| compound | symmetry | case | method | computed band gap [eV] | experiment |
|---|---|---|---|---|---|
| tetragonal CaPd$_{2}$P$_{2}$ | I4/mmm | +2% biaxial strain in the (001) plane | PBE | 0.0 | unstrained CaPd2P2 (ThCr2Si2 type, I4/mmm): band gap = 0 eV (a metal, no gap) |
| orthorhombic ordered W$_{0.25}$Mo$_{0.75}$S$_{2}$ | Imm2 | - | PBE+D3(BJ) | 0.8 | - |
| ordered SnS$_{0.5}$Se$_{0.5}$ | - | sheet | LAK | 1.4 | - |
| tetragonal strontium metaniobate | P4/mmm | +0.75% biaxial strain in the (001) plane | HSE06@PBE | 3.4 | unstrained SrNb2O6 (P21/c): band gap = 4.18 eV (powder, UV-vis diffuse reflectance absorption edge) |
| orthorhombic SnGeSi$_{2}$O$_{8}$ | Immm | on the lattice of TiGeSi2O8 | HSE06 | 5.1 | - |
| SnGe3Se4 | R3m | - | vdW-DF-cx | 0.0 | - |
| Ca2HgH6 | I4/mmm | - | HSEsol | 0.0 | - |
| rutile titanium dioxide | P4$_{2}$/mnm | - | GW (G0W0 from LDA) | 3.1 | band gap = 3.03 eV (rutile) |